- tetragonal Co3 Fe1 (I4/mmm, tetragonal), (100) face, slab thickness = 8.7 Å: PBEsol ⟨dNN⟩ 2.427 Å, height difference between the highest and lowest nuclei in the film 6.910 Å, minimum nearest-neighbour distance 2.406 Å
- trigonal Cr1 La1 O8 P2 (P-3, trigonal), neutral P-site vacancy, 36-atom host supercell: PBEsol calculated max. energy gap near EF 0.668 eV, calculated gap between the highest occupied and lowest unoccupied levels 0.086 eV
- monoclinic Al2 Cu1 Ni1 (Cm, monoclinic): PBEsol electronic density of states near the Fermi level (within about 0.4 eV) 0.534 states/eV per atom
- rhombohedral Cu7 Nb6 (R-3m, rhombohedral), (10-11) face, slab thickness = 8.4 Å: HISS electronic density of states near the Fermi level (within about 0.2 eV) 0.567 states/eV per atom
- orthorhombic hafnium germanate (P21212, orthorhombic), (010) face, slab thickness = 10.0 Å: MACE-MPA-0 (machine-learned potential) surface energy σ 1.13 J/m2
- monoclinic As2 In6 P5 Zn1 (C2, monoclinic), long dopant–dopant distance: GFN1-xTB (tight binding) pair binding energy (negative = bound) 0.361 eV
- elpasolite K2NaCrF6: r2SCAN mean atomic volume 14.0 Å^3/atom; vs observed: volume = 14.17 Å³/atom (293 K, diffraction)
- La2AsBi (R-3m), (11-20) surface, 8.9 Å film: r²SCAN+SOC (remark: doubtful: it includes the strain energy of another functional's geometry) surface energy σ 0.99 J/m2
- trigonal Ba3 Cu4 P4 (P-3m1, trigonal), Sr replacing Ba (site 2 of 2), site fraction 1/9: HSE12s electronic density of states near the Fermi level (within about 0.4 eV) 0.327 states/eV per atom
- hexagonal In1 Pd2 Sr1 (P63/mmc, hexagonal): LDA (VWN) electronic density of states near the Fermi level (within about 0.2 eV) 0.480 states/eV per atom
- F6 Mn1 Na1 Rb2, (100) thin film, around 12 angstroms thick, outermost fluorine swapped out for bromine: PBEsol net spin moment 0.42 μB per atom
- tetragonal C5 Ge2 Si7 (I-4m2, tetragonal), Bi replacing Si (site 4 of 4), x_Bi = 14.3%: PBEsol (remark: doubtful) electronic density of states near the Fermi level (within about 0.4 eV) 0.268 states/eV per atom
- rhombohedral ordered In0.25Al0.75P0.5As0.5 (R3m, rhombohedral), Te replacing P (next to 1 Al and 3 In), site fraction 1/8: PBEsol calculated max. energy gap near EF 1.027 eV, calculated gap between the highest occupied and lowest unoccupied levels 0.000 eV
- cubic In1 Ir7 (Fm-3m, cubic), neutral In-site vacancy, 32-atom host supercell: HSE06 (remark: doubtful) electronic density of states near the Fermi level (within about 0.4 eV) 0.564 states/eV per atom
- cubic silver orthoarsenate (P-43n, cubic), Ta replacing As, x_Ta = 25%: r2SCAN unit cell dimension a 6.165 Å, mean dopant–neighbour distance over the 4 closest atoms 1.863 Å, relative change in mean atomic volume 1.234 %
- α-As2Te3 (C2/m), Al substituting for As (3-fold site), 1 in 12: rVV10 ΔE_sub -0.61 eV